DFT results

formula & space group & system & method & remark & result & experiment \\
\hline
LiAuS & Fddd & - & DFT-r2SCAN & - & volume 19.1 Å3/atom & volume 18.69 Å³/atom (153 K, diffraction) \\
La$_2$Rh$_3$Cu(10$\bar{1}$4) surface & R$\bar{3}$m & - & DFT-r2SCAN & - & surface formation energy 1.39 J/m² & - \\
Sc$_6$SeO$_{12}$ & R$\bar{3}$ & - & DFT-r2SCAN & - & E$_f$ -3.20 eV atom⁻¹ & - \\
YRu2SiC & Cmcm & (001) surface & r²SCAN+rVV10 & - & WF 3.35 eV & - \\
Ba$_3$Y$_2$O$_6$ & I4/mmm & - & DFT-r2SCAN & - & m*$_{DOS}$,e 2.30 m0; m*$_{DOS}$,h 2.72 m0; minimum energy separation to the next conduction band for states near the CBM 1.93 eV; electron effective mass in the lightest direction 0.88 m0; energy separation between the CBM and the opposite-spin conduction band edge 0.00 eV; interband spacing to the next-higher band at the electron band edge 2.02 eV & - \\
Ti$_2$NbO$_6$ & P$\bar{3}$1m & compare: mixture & DFT (LDA) & - & LDA equilibrium volume 10.29 Å3/atom; E$_{form}$ calculated within the LDA -3.204 eV atom⁻¹; maximum atomic moment m$_{max}$ within the LDA 0.00 μB & - \\
SrSb$_2$(10$\bar{2}$) surface & P2$_1$/m & - & DFT-r2SCAN & - & ΔE$_{ads}$ of undissociated H$_2$O at the r²SCAN level -0.99 eV & - \\
hexagonal GdInO$_3$ & - & - & DFT-r2SCAN & - & density 7.38 g/cm³; decomposition energy (negative if stable) -5 meV atom⁻¹; E$_{coh}$ per atom 5.77 eV atom⁻¹ & - \\
Y$_2$TiN$_3$ & Immm & - & DFT-r2SCAN & - & bulk modulus B 195 GPa & - \\
Sn$_{11}$ReO$_{24}$ & Pmmm & - & DFT-r2SCAN & - & G-modulus 98 GPa; Young's modulus 254 GPa & - \\
LaNi & Cmcm & - & DFT-r2SCAN & - & density 7.22 g/cm³; decomposition energy (negative if stable) -15 meV atom⁻¹; E$_{coh}$ per atom 4.54 eV atom⁻¹; DOS(E$_F$) 0.78 per eV per atom & - \\
La15InMo8O48 & Cm & - & DFT-HSE06 & - & calculated electronic band gap 5.02 eV & - \\
Mn(NO3)2 & Pa-3 & - & r²SCAN+rVV10 & - & bulk modulus B 36 GPa & - \\
BaGa$_2$Se$_2$S$_2$ & Cccm & - & DFT-HSE06 & - & calculated electronic band gap 3.16 eV & - \\
Y$_4$Ga$_2$N & I4/mmm & - & r²SCAN+rVV10 & - & volume 23.1 Å3/atom & - \\
Ni$_2$V$_4$O$_9$ & P$\bar{3}$c1 & - & DFT-HSE06 & - & calculated E$_g$ (direct) 1.48 eV & - \\
Sr$_2$VO$_4$ & P$\bar{1}$ & - & r²SCAN+U & - & E$_f$ -3.01 eV atom⁻¹ & - \\
Sr7Mg16RhP16 & Cm & - & DFT-PBEsol & the magnetic order is undecided & largest atom-resolved magnetic moment 0.26 μB; magnetisation μ$_{0M}$ 0.01 T; absolute value of the spin polarization at E$_F$ 46 %; energy gain of the FM state over the most stable alternative spin configuration 1 meV per magnetic atom & - \\
tetradymite (Bi$_2$Te$_2$S) & - & scheme: MBD-FI, parts: layers & HSE06+TS (on r²SCAN+rVV10's structures) & - & exfoliation energy from HSE06 with the Tkatchenko–Scheffler correction 15.7 meV/Å² & - \\
Sr$_2$PdCu & P2$_1$/m & - & r²SCAN+rVV10 & - & bulk modulus B 37 GPa & - \\
Cu$_{16}$InAl$_{15}$Se$_{16}$S$_{16}$(10$\bar{1}$) surface & C2 & - & DFT-r2SCAN & - & surface formation energy 0.89 J/m² & - \\
Sc2InN & P63/mmc & no spin & r²SCAN+rVV10 & - & E$_f$ -1.38 eV atom⁻¹ & - \\
V4GaAlN2 & P-6m2 & - & DFT-r2SCAN & - & bulk modulus B 162 GPa & - \\
Sm$_2$Pd$_2$Cd & P4/mbm & - & r²SCAN+rVV10 & - & G-modulus 31 GPa; Young's modulus 83 GPa & - \\